1. trigonal SrMg2H6 [P-31m], under biaxial strain of -2.25% in the (11-20) plane: PBEsol volume 12.4 Å³ per atom
2. Sr6Ca2N4Se [R3m], +1.6% biaxial strain in the (0001) plane: PBEsol volume 26.5 Å³ per atom
3. HfAuIn [F-43m]: r²SCAN E_f -0.52 eV/atom
4. trigonal MgZn2F6 [P-31m], 4 GPa: HSE06 calculated smallest direct gap 7.533 eV
5. CsCl-type LiHg [Pm-3m]: PBEsol volume 17.4 Å³ per atom; vs measured: volume = 17.76 Å³/atom (diffraction)
6. orthorhombic GeS [Pnma]: LDA (remark: doubtful: it relaxed to a cell whose proportions differ from the given one's by over 8%) volume 19.1 Å³ per atom; vs measured: volume = 20.54 Å³/atom (diffraction)
7. CsCuCdSe2 [Cmme]: PBE0 calculated smallest direct gap 3.804 eV
8. monoclinic CaMg2In2N4 [Cm]: PBEsol Debye temperature from elastic wave velocities 423.0 K
9. ZnGeN2 [R3m]: PET-OMat-S (machine-learned potential) (remark: doubtful: it includes the strain energy of another functional's geometry) E_f -0.06 eV/atom
10. hexagonal HfMoNi6 [P-6m2]: r²SCAN density of states within about 0.2 eV of the Fermi energy 0.684 states/eV per atom
11. tetragonal TiPtNiZn [I-4m2]: r²SCAN volume 13.5 Å³ per atom
12. tetragonal Al5Y [P4/mmm]: r2SCAN+SOC volume 18.9 Å³ per atom